{"formula": "CaTlInBrCl3", "sg": "Cm", "xc": "PBEsol", "enthalpy of formation [eV/atom]": -1.51}
{"formula": "SnCdGe2P4", "sg": "I-4", "xc": "PET-OMat-S (machine-learned potential)", "enthalpy of formation [eV/atom]": 0.05}
{"formula": "AuAgNa2Se2", "sg": "P-6m2", "xc": "LDA", "enthalpy of formation [eV/atom]": -0.52}
{"formula": "AlIn4PN4", "sg": "Imm2", "xc": "HSE06", "remark": "doubtful: it includes the strain energy of another functional's geometry", "enthalpy of formation [eV/atom]": -0.13}
{"formula": "AlCu2Rh", "sg": "F-43m", "xc": "RPA@r2SCAN", "enthalpy of formation [eV/atom]": -0.38}
{"formula": "Ag4BaAs2", "sg": "R-3m", "xc": "AM05", "enthalpy of formation [eV/atom]": -0.37}
{"formula": "GaB2NSb2", "sg": "P3m1", "xc": "rSCAN", "enthalpy of formation [eV/atom]": 0.15}
{"formula": "Ga2MgSe4", "sg": "R-3m", "xc": "r2SCAN+rVV10", "remark": "doubtful: it includes the strain energy of another functional's geometry", "enthalpy of formation [eV/atom]": -0.91}
{"formula": "ZnAl3Ca", "sg": "I4mm", "xc": "LAK", "remark": "doubtful: it includes the strain energy of another functional's geometry", "enthalpy of formation [eV/atom]": -0.27}
{"formula": "AlCa2AsO6", "sg": "Fm-3m", "xc": "r²SCAN", "enthalpy of formation [eV/atom]": -2.69}
{"formula": "NiCuH3", "sg": "Pm-3m", "xc": "PET-OMat-S (machine-learned potential)", "enthalpy of formation [eV/atom]": 0.16}
{"formula": "Nb2CaO6", "sg": "C2/m", "xc": "r2SCAN+D3(BJ)-ATM", "remark": "doubtful: it includes the strain energy of another functional's geometry", "enthalpy of formation [eV/atom]": -3.12, "measured": "Nb2CaO6 (Pbcn): formation enthalpy = -2664 kJ/mol (powder, 298.15 K)"}
{"formula": "NiLaO3", "sg": "Imma", "xc": "HSE06", "enthalpy of formation [eV/atom]": -2.23}
{"formula": "Zn8S7Se", "sg": "P3m1", "xc": "AM05", "enthalpy of formation [eV/atom]": -0.65}
{"formula": "ZnCaP", "sg": "C2/m", "xc": "PET-OMat-S (machine-learned potential)", "enthalpy of formation [eV/atom]": -0.77}
{"formula": "VYO4", "sg": "P2/c", "xc": "r²SCAN", "enthalpy of formation [eV/atom]": -3.26}
{"formula": "SnCa2GeSe4", "sg": "P2/m", "xc": "HSE06", "enthalpy of formation [eV/atom]": -1.18}
{"formula": "Sr2BiNbO6", "sg": "R-3", "xc": "LDA", "remark": "doubtful: it includes the strain energy of another functional's geometry", "enthalpy of formation [eV/atom]": -2.79}
{"formula": "GaCr2", "sg": "I4/mmm", "xc": "GAM", "enthalpy of formation [eV/atom]": -0.06}
{"formula": "Nb2TiHfGe2", "sg": "I4mm", "xc": "r2SCAN+SOC", "enthalpy of formation [eV/atom]": -0.63}
{"formula": "ZnSr2O2ClBr", "sg": "I4mm", "xc": "r2SCAN+D3(BJ)", "enthalpy of formation [eV/atom]": -2.56}
{"formula": "Bi3Pd2Fe2Zr4Sb", "sg": "C2", "xc": "r2SCAN+rVV10", "enthalpy of formation [eV/atom]": -0.51}
{"formula": "Cu2SiSe3", "sg": "Imm2", "xc": "r²SCAN", "enthalpy of formation [eV/atom]": -0.35}
{"formula": "ZnNiIrSr", "sg": "R3m", "xc": "MS2", "remark": "doubtful: it includes the strain energy of another functional's geometry", "enthalpy of formation [eV/atom]": -0.13}